Computed values

| formula | symmetry | case | functional | remark | result | lab value |
|---|---|---|---|---|---|---|
| W2MoGeSi5 | Fmm2 | +0.8% biaxial strain in the (001) plane | DFT (LDA) | - | total energy per atom referenced to zero strain 2.619 meV per atom; average in-plane stress (tensile positive) 4.008 GPa | - |
| S1 Se1 Si1 | P3m1 | - | PBE+D3(BJ) | - | electron effective mass 0.32 m₀ | - |
| Ca4 O1 P1 Sb1 | I4mm | - | SevenNet-l3i5 (machine-learned potential) | - | cell volume per atom 24 Å3/atom | - |
| orthorhombic Sb2Se3 | Pnma | +2% biaxial strain in the (100) plane | MACE-MPA-0+D3(BJ) (machine-learned potential) | - | cell volume per atom 28 Å3/atom | unstrained Sb2Se3 (Pnma): volume 27.09 Å³/atom (diffraction) |
| In3PAs2 | P3m1 | +2% uniaxial strain along [0001] | DFT (LDA) | without LO-TO splitting | highest-frequency Γ mode without LO–TO splitting 309 cm^-1 | - |
| S1 Te1 W1 | P-6m2 | - | rev-vdW-DF2 | - | density 8.886 g cm⁻³; average nearest-neighbor distance 2.584 angstrom; unit cell dimension a 3.339 angstrom; average distance from the W site to its 6 nearest neighbors 2.584 angstrom | - |
| niccolite (nickel arsenide) | - | biaxially strained by -1% in the (10-10) plane | PET-OMat-S (machine-learned potential) | - | cell volume per atom 14 Å3/atom | unstrained NiAs (P63/mmc): volume 14.07 Å³/atom (diffraction) |
| hexagonal close-packed magnesium | - | (0001)-plane biaxial strain: +2%, cell clamped out of plane | DFT (PBEsol) | without LO-TO splitting | highest-frequency Γ mode without LO–TO splitting 250 cm^-1 | unstrained Mg (hcp, P63/mmc): highest zone-centre phonon 7.23 THz (290 K, Γ3+ mode, from force-constant fit to measured phonon data) |
| Ge3 S1 Se2 | P-3m1 | - | WC | doubtful: it includes the strain energy of another functional's geometry | ΔH$_{f}$ -0.3 eV atom⁻¹ | - |
| Al2 O5 Si1 | Cmcm | - | PBE+D3 | - | energy per atom referenced to the P-1 structure 89.73 meV per atom | - |
| Ga3 In1 Te4 | P3m1 | - | PBE+D3(BJ) | - | density 5.583 g cm⁻³; average nearest-neighbor distance 2.629 angstrom; unit cell dimension a 4.139 angstrom; unit-cell parameter c 16.73 angstrom; average distance from the Te site to its 3 nearest neighbors 2.729 angstrom | - |
| Cl1 H2 Li2 N1 | Pm | - | DFT (PBE) | - | average N-site bond length (first coordination sphere) 1.036 angstrom | - |
| Bi2 Se1 Te2 | - | sheet, biaxially strained in plane by +2.4% | PBE+D3 | - | lowest Γ-point phonon frequency excluding acoustic modes (imaginary reported as negative) 36.28 cm^-1 | - |
| zincblende SnGe | - | - | LAK | - | cell volume per atom 31 Å3/atom | - |
| Co3 Mn3 Pt2 | P-4m2 | - | DFT (PBEsol) | - | calculated electronic band gap 0.0 eV | - |
| HfTiBr5Cl3 | P1 | -3% biaxial strain in the (001) plane | PET-OMAD-S+D3(BJ) (machine-learned potential) | - | cell volume per atom 26 Å3/atom | - |